r²SCAN+D3(BJ)-ATM predicts that TaNbRu3 (space group Cmcm) has a volume of 15.5 Å3/atom. PET-OMAD-S (machine-learned potential) predicts that Mg4S2SeTe (space group Cm) has a volume of 20.2 Å3/atom. DFT-PBEsol gives SrAgZn2Sn (space group Imm2) a volume of 22.0 Å3/atom. DFT (r2SCAN) predicts that silver thioaluminate (AgAlS2) (space group P3m1) (biaxially strained by -1.5% in the (0001) plane) has a volume of 17.9 Å3/atom. Experiment gives unstrained AgAlS2 (P3m1) a volume of 18.14 Å³/atom (diffraction). DFT (r2SCAN) gives In2AlP2As (space group P3m1) (biaxially strained by -4.5% in the (0001) plane) a volume of 23.1 Å3/atom. BEEF-vdW gives TiNb2N3 (space group Cm) a volume of 10.6 Å3/atom. hybrid DFT (HSE06) gives CsKHgF6 (space group P3m1) a volume of 19.3 Å3/atom. PET-OMat-S (machine-learned potential) gives AuIn (space group P6_3/mmc) a volume of 23.6 Å3/atom. HSE06+D3 predicts that MgCd3At8 (space group I-42m) has a volume of 45.2 Å3/atom. r²SCAN-L predicts that TiTaMo4 (space group Cmmm) has a volume of 16.2 Å3/atom. hybrid DFT (HSE06) gives Mo8SiGe3 (space group P422) a volume of 14.9 Å3/atom. hybrid DFT (HSE06) gives Cd2Zn3SSe4 (space group R3m) (biaxially strained by -1.5% in the (11-20) plane) a volume of 24.3 Å3/atom. hybrid DFT (HSE06) gives V9Ti2Re (space group Cmmm) a volume of 13.8 Å3/atom. rev-vdW-DF2 gives yttrium hexaboride (YB6) (space group Pm-3m) a volume of 9.8 Å3/atom. DFT (r2SCAN) predicts that NbP2 (space group C2/m) (+0.5% biaxial strain in the (001) plane) has a volume of 16.2 Å3/atom. PET-OMat-S (machine-learned potential) gives TaNiB (space group Cmcm) a volume of 11.2 Å3/atom. DFT-PBEsol predicts that CsHg2 (space group Imma) has a volume of 35.3 Å3/atom. hybrid DFT (HSE06) predicts that Ca4Au4AsP3 (space group Imm2) has a volume of 21.3 Å3/atom. vdW-DF-cx gives SrCaNI (space group P-3m1) a volume of 24.2 Å3/atom. PET-OMAD-S (machine-learned potential) predicts that Mg3SSe2 (space group Immm) has a volume of 19.3 Å3/atom. hybrid DFT (HSE06) predicts that Zn3Al (space group Pm-3m) has a volume of 15.7 Å3/atom. PET-OMat-S (machine-learned potential) predicts that Au3Ag2Sn (space group R32) has a volume of 18.8 Å3/atom. PET-OMAD-S (machine-learned potential) predicts that CaMg2H6 (space group P4/mmm) has a volume of 11.6 Å3/atom. DFT-PBEsol gives scandium orthoaluminate (ScAlO3) (space group R-3) a volume of 10.0 Å3/atom. Experimentally, ScAlO3 (Pnma) has a volume of 9.30 Å³/atom (283 K, diffraction). DFT-PBEsol gives CaGeSi (space group Imma) a volume of 19.3 Å3/atom. PET-OMat-S (machine-learned potential) predicts that Ag3Rh (space group P63/mmc) has a volume of 16.9 Å3/atom. SevenNet-0 (machine-learned potential) gives W3V2C5 (space group P-6m2) a volume of 10.1 Å3/atom. N12 predicts that FePdPt2 (space group P4/mmm) (-0.75% uniaxial strain parallel to [110]) has a volume of 14.3 Å3/atom. hybrid DFT (HSE06) predicts that tellurium (Te) (space group Pm-3m) (at 1.5 gigapascals) has a volume of 30.8 Å3/atom. In experiments on Te (P3121) at ambient pressure, the volume is 33.94 Å³/atom (diffraction). PET-OMAD-S (machine-learned potential) predicts that B31 nickel monosilicide has a volume of 11.8 Å3/atom. In the lab, NiSi (Pnma) shows a volume of 12.15 Å³/atom (diffraction). vdW-DF3-opt1 predicts that Ga4SeS5 (space group Cm) has a volume of 20.4 Å3/atom. DFT-PBEsol gives BaMgPd2Zn (space group I-4m2) a volume of 21.3 Å3/atom.